First-principles data

Ca₃Al₂O₆ [I4/mmm, no. 139], (101) slab, film thickness 10.8 Å
functional: HSE06 hybrid DFT
ionization potential: 5.8 eV

Sc₆Sn₂O [P3̄m1, no. 164]
functional: MACE-MPA-0 (machine-learned potential)
remark: without LO-TO splitting
highest optical phonon frequency at Γ: 368 cm-1

Sc₈Si₃Te₄Se [R3̄m, no. 166], scandium-site bismuth (next to 3 Si and 3 Te), 1/16 substitution
functional: HSE06 hybrid DFT
D(E) averaged from about 0.4 eV below to about 0.4 eV above E_F: 0.266 states/eV per atom

La₂Au₄Ag₃, (001) surface slab, film thickness ~7 Å, plane indexed on the ordered lattice, Cu replacing the outermost Au atoms
functional: vdW-DF3-opt1
calculated energy band gap: 0.0 eV

Hf₂NiCu₃Al₂ [P3m1, no. 156], (112̄0) slab, film thickness 4.1 Å
functional: r2SCAN meta-GGA
surface energy per unit area: 2.0 J m-2

Sr₂Au₂Ge₃ [P2₁/m, no. 11], germanium-site arsenic (9-fold site), 1/12 substitution
functional: r²SCAN+SOC
D(E) averaged from about 0.4 eV below to about 0.4 eV above E_F: 0.263 states/eV per atom

MgCdZnSe₃ [P3m1, no. 156], neutral antisite cadmium on the zinc sublattice (site 2 of 2), simulation box of 48 atoms
functional: HSE06 hybrid DFT
calculated max. energy gap near E_F: 2.079 eV
calculated ε(lowest unoccupied) − ε(highest occupied): 2.079 eV

MgO₂ [Pa3̄, no. 205]
functional: DFT (PBEsol)
calculated smallest valence-to-conduction band gap at the same k-point: 4.079 eV
lab value: MgO2 (Pa-3): optical gap 4.41 eV (nanostructure, UV-Vis absorption)

Sc₃Pd₂Zn₇ [C2/m, no. 12], palladium-site platinum, 1/6 substitution
functional: HSE06 hybrid DFT
substitutional energy: -0.3 eV

Hf₂Te₃ [R3̄, no. 148], tellurium-site selenium, 1/18 substitution
functional: HSE06 hybrid DFT
D(E) averaged from about 0.4 eV below to about 0.4 eV above E_F: 0.360 states/eV per atom

MnSn₂ [I4/mcm, no. 140], manganese-site niobium, 1/8 substitution
functional: r2SCAN meta-GGA
D(E) averaged from about 0.4 eV below to about 0.4 eV above E_F: 0.600 states/eV per atom
spin polarization ratio near the Fermi energy: -26.67 %
net magnetic moment of the simulation cell (spin only): 22.73 μ_B
highest spin moment of any atom: 3.720 μ_B

ordered MgSe₀.₅Te₀.₅ [P3m1, no. 156], (112̄0) slab, film thickness 13.2 Å
functional: r2SCAN meta-GGA
calculated energy band gap: 3.0 eV

MnNi5 [Cmmm], (100) surface, 3.5 Å film
functional: vdW-DF2
D(E) averaged from about 0.2 eV below to about 0.2 eV above E_F: 1.491 states/eV per atom
spin polarization ratio near the Fermi energy: -67.12 %
highest spin moment of any atom: 3.803 μ_B

Rb2NaMnF6, (100) film, about 12 Å thick, with Cl for the outermost F
functional: r2SCAN meta-GGA
electron affinity χ: 5.1 eV

ordered Ca₃Ga₀.₅Al₀.₅ [I4/mmm, no. 139], (100) slab, film thickness 13.1 Å
functional: vdW-DF-cx
remark: doubtful
D(E) averaged from about 0.2 eV below to about 0.2 eV above E_F: 0.896 states/eV per atom

FeCu₂Al₄ [I4/mmm, no. 139]
functional: DFT (PBEsol)
D(E) averaged from about 0.2 eV below to about 0.2 eV above E_F: 0.468 states/eV per atom

TaNi [P4/mmm, no. 123]
functional: HSE06 hybrid DFT
D(E) averaged from about 0.4 eV below to about 0.4 eV above E_F: 0.728 states/eV per atom

CaMg3Cu3 [P63/m], (0001) surface, 8.4 Å film
functional: SG4
remark: doubtful: it includes the strain energy of another functional's geometry
surface energy per unit area: 0.9 J m-2

Ni6In2BiSb [P-6m2]
functional: r2SCAN meta-GGA
lattice parameter a: 4.203 Å
unit cell dimension c: 10.32 Å

RhAu8 [I4/mmm], (100) surface, 8.6 Å film
functional: HSE06 hybrid DFT
remark: doubtful
WF: 5.0 eV

Sc₃RuPd₂ [P4/mmm, no. 123], neutral palladium vacancy, 24-site supercell, all Δμ = 0 relative to the elemental phases
functional: DFT (PBEsol)
formation enthalpy: 2.3 eV

Co₅PdNi₆ [Cmmm, no. 65], (010) slab, film thickness 15.7 Å
functional: PET-OMat-S (machine-learned potential)
surface energy per unit area: 2.6 J m-2

VPd3 [Pm-3m]
functional: MEAM (force field)
bulk modulus: 221 GPa
lab value: VPd3 (I4/mmm): bulk modulus 180.3 GPa (ultrasonic sound velocities at 10 MHz)

Ni₅CuAl₄ [P4/mmm, no. 123]
functional: optPBE-vdW
remark: doubtful
D(E) averaged from about 0.2 eV below to about 0.2 eV above E_F: 0.476 states/eV per atom

Fe₃Co₂ [P4/mmm, no. 123], (110) slab, film thickness 7.9 Å
functional: r2SCAN meta-GGA
avg. NN distance r_NN: 2.416 Å
slab thickness d between the centres of the outermost atoms: 6.165 Å
shortest interatomic distance: 2.383 Å

NiCo2S4 [I41/amd], Sb substituting for Ni, 1 in 4
functional: MS0
remark: doubtful: it includes the strain energy of another functional's geometry
substitutional energy: 1.5 eV

ordered Hg₀.₈₇₅Zn₀.₁₂₅Te [Amm2, no. 38], neutral tellurium vacancy (site 4 of 5), 32-site supercell, all Δμ = 0 relative to the elemental phases
functional: HSE06 hybrid DFT
remark: doubtful: it includes the strain energy of another functional's geometry
formation enthalpy: 1.7 eV

Ti₃Ga₂N [P4₁32, no. 213], (001) slab, film thickness 5.1 Å
functional: DFT (PBEsol)
surface energy per unit area: 2.3 J m-2

Mn₃Ir [Pm3̄m, no. 221], (111) slab, film thickness 6.2 Å
functional: r2SCAN meta-GGA
D(E) averaged from about 0.2 eV below to about 0.2 eV above E_F: 0.757 states/eV per atom
spin polarization ratio near the Fermi energy: -38.37 %
highest spin moment of any atom: 4.244 μ_B

BaGa₃Al, (100) surface slab, approx. thickness 11 Å, Sn instead of the outermost Al
functional: r2SCAN meta-GGA
WF: 3.7 eV

vysotskite (PdS) [P4₂/m, no. 84], palladium-site molybdenum (site 3 of 3), 1/16 substitution
functional: HSE06 hybrid DFT
calculated max. energy gap near E_F: 0.266 eV
calculated ε(lowest unoccupied) − ε(highest occupied): 0.266 eV
net magnetic moment of the simulation cell (spin only): 4 μ_B
highest spin moment of any atom: 2.651 μ_B
lab value: PdS (P42/m): band gap 1.6 eV (approximate, n-type)

MgCd₄S₃Te₂ [I4̄m2, no. 119], (100) slab, film thickness 8.6 Å
functional: HSE12s
calculated smallest valence-to-conduction band gap at the same k-point: 2.115 eV